Simulation summary

According to GGA-PBEsol, MoVUO$_{6}$ [Cm] has a volume of 12.4 Å³/atom.
As measured, NaO (P-62m) has a volume of 12.48 Å³/atom (diffraction). According to GGA-PBEsol, NaO [Immm] has a volume of 13.1 Å³/atom.
According to r²SCAN, AgCd$_{3}$Sc$_{8}$ [C2/m] has a volume of 22.8 Å³/atom.
At the PET-OMAD-S (machine-learned potential) level, MgSb$_{2}$ [Cmce] shows a volume of 27.8 Å³/atom.
According to SevenNet-l3i5+D3(BJ) (machine-learned potential), SnAg$_{2}$BaSe$_{3}$Te [P1] has a volume of 28.2 Å³/atom.
At the HSE level, Al$_{3}$PdAg [P3m1] shows a volume of 16.8 Å³/atom.
According to PBEsol+D3, Al$_{2}$CuLiSe$_{4}$ [I$\bar{4}$2m] has a volume of 21.6 Å³/atom.
According to DFT-LDA, Li9SiGe2 [Immm] has a volume of 13.9 Å³/atom.
According to PET-MAD-S 1.6 (machine-learned potential), BiRa$_{2}$Sb$_{3}$O$_{12}$ [C2] has a volume of 16.7 Å³/atom.
According to revTPSS, Al$_{7}$P$_{4}$As$_{3}$ [R3] has a volume of 21.6 Å³/atom.
According to MACE-MPA-0 (machine-learned potential), Pb$_{7}$S$_{2}$Se$_{2}$Te$_{3}$ [P$\bar{1}$] has a volume of 31.6 Å³/atom.
At the PET-OMat-S (machine-learned potential) level, MgZnTe2 [Pnma] shows a volume of 37.4 Å³/atom.
At the r²SCAN level, Ga$_{2}$Pt$_{2}$Rh [P$\bar{3}$m1] shows a volume of 15.4 Å³/atom.
At the r²SCAN level, dimolybdenum carbide (Mo$_{2}$C) [P$\bar{3}$1m] shows a volume of 12.4 Å³/atom.
According to r2SCAN+D3(BJ), In$_{3}$MgSr [F222] has a volume of 27.4 Å³/atom.
At the HSE level, Zn$_{6}$La$_{2}$SiGe [Amm2] shows a volume of 19.4 Å³/atom.
At the PET-MAD-S 1.6 (machine-learned potential) level, Ru$_{3}$Ti$_{5}$ [P4/mmm] shows a volume of 15.2 Å³/atom.
According to SevenNet-0 (machine-learned potential), BiLuO$_{4}$ [P2$_{1}$/c] has a volume of 13.9 Å³/atom.
At the HSE level, Nb$_{5}$HfB$_{4}$ [P4/m] shows a volume of 12.8 Å³/atom.
At the B3LYP+SOC level, In$_{4}$Cu$_{4}$TeSe$_{3}$S$_{4}$ [P1] shows a volume of 25.4 Å³/atom.
At the PET-MAD-S 1.6 (machine-learned potential) level, Ti$_{3}$Sc$_{5}$As$_{8}$ [Cm] shows a volume of 19.5 Å³/atom.
According to r²SCAN, BaSrAgSbO6 [I-4, tetragonal] has a volume of 14.0 Å³/atom.
According to GGA-PBEsol, Li$_{3}$Na$_{5}$ [Im$\bar{3}$m] has a volume of 30.3 Å³/atom.
At the GGA-PBEsol level, CuZn2Al [Pmmn] shows a volume of 13.5 Å³/atom.